Calculated properties

HISS+SOC run on TiSn2TaS8, freestanding sheet finished: DOS within ~0.4 eV of EF = 0.140 states/eV per atom
rVV10 run on AuSb2S2 [P21/m], sheet, 1 layer finished: cleavage energy = 0.9 J/m²
optPBE-vdW run on Sc4IrCo2 [R-3m], (10-11) surface, 11.2 Å film finished: DOS within ~0.2 eV of EF = 0.798 states/eV per atom
HSE06 run on Zr2PtGa2 [P4/mbm], (100) slab, 6.5 Å film finished: theoretical band gap Eg = 0.0 eV
HSE06 run on KAuC2 [P4/mmm], (110) surface, 12.0 Å film finished: theoretical lowest direct bandgap = 2.926 eV
LDA run on Co3Sn4 [R-3m], (0001) slab, 8.8 Å film finished: DOS within ~0.2 eV of EF = 0.767 states/eV per atom
r2SCAN run on Cs3Cl2Br [P-3m1], (10-10) surface, 12.8 Å film finished: γ_surf = 0.3 J/m²
HSE06+D3 run on tritin tetroxide [P21/c] finished: theoretical band gap Eg = 2.6 eV; vs expt.: Sn3O4 (P21/c): band gap = 2.46 eV (powder, nanostructure, UV-vis diffuse reflectance)